First-principles data

Crystal	Space group	Case	Method	Remark	Result	experiment
W2MoSi6	#21	biaxial ε∥ = -1%, (010) plane	DFT-PBEsol	-	volume 13 Å³/atom	-
silicon dioxide (SiO2)	#182	-	non-SCC DFTB (tight binding)	without LO-TO splitting	highest zone-center phonon 1241 cm-1	SiO2 (P42/mnm): highest zone-centre phonon = 966.2 cm⁻¹ (Raman)
GaAl3As4	Pmm2	-	GFN1-xTB (tight binding)	-	shear modulus (Hill average) 28.30 GPa; Young's modulus (Hill average) 74.06 GPa; Poisson's ratio (Hill average) 0.308; Vickers hardness (empirical estimate) 4.273 GPa; longitudinal speed of sound in a polycrystal 4.931 km/s; transverse speed of sound in a polycrystal 2.595 km/s	-
YScInN3	#44	-	rSCAN	-	electron effective mass 0.43 m_e	-
cubic perovskite strontium zirconium oxide	-	5 GPa, Pmmm initial configuration	r2SCANh	-	calculated smallest direct gap 5.134 eV	-
Mn3Co2Pt5	#10	shear strain of +2.25% between the [001] and [010] directions	SevenNet-l3i5 (machine-learned potential)	-	energy relative to the unstrained cell 1.698 meV/atom; shear stress 1.721 GPa	-
CuPt-type In0.5Ga0.5P	-	+0.5% [0001] uniaxial strain	GFN1-xTB (tight binding)	-	energy relative to the unstrained cell 0.210 meV/atom; uniaxial stress, positive in tension 0.562 GPa	-
spinel cadmium aluminate	-	+0.8% [001] uniaxial strain	DFT-PBEsol	-	volume 11 Å³/atom	-